First-principles data

D8m V₅Si₃ by r²SCAN0 => V/N 12.5 A^3/atom [experimental value: volume 13.21 Å³/atom (diffraction)]
InSb by r²SCAN0 => V/N 34.4 A^3/atom [experimental value: volume 34.12 Å³/atom (diffraction)]
SbAs in R3m by optB88-vdW => V/N 27.1 A^3/atom [experimental value: SbAs (R-3m): volume 25.35 Å³/atom (diffraction)]
Pt₃Er in Pm3̄m by r²SCAN+D3 => V/N 16.6 A^3/atom [experimental value: volume 16.63 Å³/atom (diffraction)]
zabuyelite (Li₂CO₃) by optB88-vdW => V/N 9.7 A^3/atom [experimental value: volume 9.73 Å³/atom (diffraction)]
C15 ZrFe2 in Fd-3m by r²SCAN, at 300 K with vibrations => V/N 15.1 A^3/atom [experimental value: volume 14.83 Å³/atom (diffraction)]
NaCl-type NaH by r²SCANh => V/N 13.8 A^3/atom [experimental value: volume 14.53 Å³/atom (diffraction)]
Mn₅Si₃O₁₂ garnet by PBEsol, at 300 K with vibrations, on the crystal relaxed again in that => V/N 10.4 A^3/atom [experimental value: volume 10.40 Å³/atom (diffraction)]
normal spinel Al₂MgO₄ by PET-OMat (a learned potential that was trained on PBE), at its own relaxed structure and not DFT's => V/N 9.7 A^3/atom [experimental value: volume 9.42 Å³/atom (diffraction)]
red bronze Mo₃KO₉ in C2/m by rVV10 => V/N 13.7 A^3/atom [experimental value: volume 13.59 Å³/atom (diffraction)]
TiAu2 in I4/mmm by B3LYP => V/N 17.9 A^3/atom [experimental value: volume 16.74 Å³/atom (diffraction)]
BiNaCs₂Cl₆ in Fm3̄m by B3LYP => V/N 34.5 A^3/atom [experimental value: volume 31.87 Å³/atom (298 K, diffraction)]